Simulation summary

- Cu2HgSnTe2S2 [Fmm2]: r2SCAN+rVV10 volume per atom 25 Å3/atom
- Ag2Se [Pnma], (001) surface: r²SCAN ionization potential (IP) 5.9 eV
- Ca2Pd3Al [R-3m]: r²SCAN D_calc 6.26 g/cc, energy relative to competing phases -31 meV atom⁻¹, crystal binding energy relative to isolated atoms 4.16 eV/atom, electronic DOS g(E_F) 0.41 per eV per atom
- TaSi [No. 71], (121)-oriented surface: r²SCAN work function φ 4.2 eV
- Ag2MgSiS4 [No. 7], elements: metals: HSE06 lowest antisite pair formation energy 0.35 eV
- TiIr [Pm-3m]: r2SCAN+rVV10 max. atomic moment 0.46 Bohr magnetons, saturation magnetization 0.27 T, Fermi-level spin polarization magnitude 57 %, FM stabilisation energy against the most favourable competing order 19 meV per magnetic atom
- SrCu2As2 [I4/mmm]: r2SCANh volume per atom 19 Å3/atom
- caesium hafnium iodide [No. 225]: r²SCAN bulk modulus B 10 GPa
- Cd(SeH)Br [No. 186]: r2SCAN+rVV10 volume per atom 23 Å3/atom
- MnPd7 [No. 225], (111)-oriented surface, slab: large: RPBE DFT (RPBE) adsorption energy for S* -1.21 eV
- ordered Sr1.875Ca0.125CoNbO6 [No. 8]: r2SCAN+U D_calc 5.92 g/cc, energy relative to competing phases 6 meV atom⁻¹
- mullite-type Bi2Ga4O9: DD-r2SCANH with spin-orbit coupling computed energy gap 5.0 eV [expt.: band gap = 2.75 eV (powder)]
- MnGaSi [I4mm]: HSE06 computed minimum direct energy gap 2.11 eV, computed E_gap with SO coupling 1.86 eV
- Y3AsSe2 [No. 71]: r2SCAN+rVV10 formation energy from the elements -2.0 eV/atom
- Li3Pd [No. 225]: r²SCAN volume per atom 14 Å3/atom [expt.: volume = 14.80 Å³/atom (diffraction)]
- Ni2SnO4 [No. 227]: r2SCAN+U total magnetic moment per atom 0.0 μB/atom